DFT results

crystal	space group	theory	mean atomic volume [Å³/atom]	experiment
Te	Pm-3m	r²SCAN+rVV10	32	Te (P3121): volume = 33.99 Å³/atom (diffraction)